First-principles data

| Compound | Symmetry | System | Theory | Remark | Result | experiment |
|---|---|---|---|---|---|---|
| Hf2TiS6 | - | neutral hafnium-on-titanium antisite defect in a sheet, 36 atoms per supercell | HSE06 | - | electron affinity 5.18 eV | - |
| anti-CdCl2-type cesium oxide(11-20) surface | R-3m, No. 166 | slab thickness = 10.3 Å | HSEsol | - | computed band-gap energy 1.69 eV | Cs2O (R-3m): band gap 2.0 eV (n-type) |
| Ga5Al2PAs6 | Cm, No. 8 | tin atom occupying an aluminum lattice site (site 2 of 2), site fraction 1/6 | PBEsol | doubtful: it includes the strain energy of another functional's geometry | substitution energy 1.60 eV | - |
| Pd2LiBi | P4/mmm, No. 123 | - | PBEsol | - | heat of formation -0.31 eV atom⁻¹ | - |
| tetragonal strontium titanate | I4/mcm, No. 140 | - | rigid-ion Morse (force field) | doubtful | atomic volume 12.1 A^3/atom | volume 11.84 Å³/atom (diffraction) |
| Ru | Fm-3m | neutral B interstitial, 36-atom cell, from the pure elements | r²SCAN | - | formation enthalpy -0.29 eV | - |
| niobium dioxide | C2/m, No. 12 | - | PBEsol | - | average DOS within approximately ±0.4 eV of the Fermi level 0.313 states/eV per atom | - |
| VTaNbC3 | P3m1, No. 156 | neutral carbon self-interstitial, 24 atoms per supercell | MS2 | - | average DOS within approximately ±0.4 eV of the Fermi level 0.390 states/eV per atom | - |
| ZrCrCN(11-20) surface | P3m1, No. 156 | slab thickness = 7.6 Å | PBEsol | - | mean nearest-neighbour (NN) spacing 1.948 Å; vertical distance between the film's topmost and bottommost nuclei 6.198 Å; closest atom–atom distance 1.788 Å | - |
| ordered Ga0.5Al1.5O3 | R3, No. 146 | neutral oxygen vacancy (site 2 of 2), 40 atoms per supercell | PBEsol | - | computed maximum gap around the Fermi energy 3.672 eV; computed HOMO-LUMO gap 3.672 eV | Ga0.5Al1.5O3 (alloy, R-3c): band gap 7.88 eV (film, XPS energy-loss onset) |
| ordered GaTe0.5Se0.5 | - | neutral tellurium vacancy (site 3 of 3) in a sheet, 36-atom cell, μi = μi(pure element) | PBE | - | formation enthalpy 2.12 eV | - |
| ilmenite-type manganese metastannate | - | - | r²SCAN | - | computed maximum gap around the Fermi energy 0.982 eV; computed HOMO-LUMO gap 0.982 eV | - |
| 2H-Si0.5Ge0.5(10-10) surface | - | 16.9-Å-thick slab passivated with hydrogen | PBEsol | - | E_vac − E_VBM 4.26 eV | - |
| Ti2CN | P4/mmm, No. 123 | - | PBE | doubtful: it includes the strain energy of another functional's geometry | heat of formation -1.32 eV atom⁻¹ | - |
| Cu2WP2Cl2 | - | tantalum atom occupying a tungsten lattice site in a sheet, site fraction 1/4 | PBE | - | M_tot per cell 1 μB; maximum atom-resolved spin moment 0.352 μB | - |
| SrSnP(100) surface | P4/nmm, No. 129 | slab thickness = 6.5 Å | PBEsol | - | workfunction 3.33 eV | - |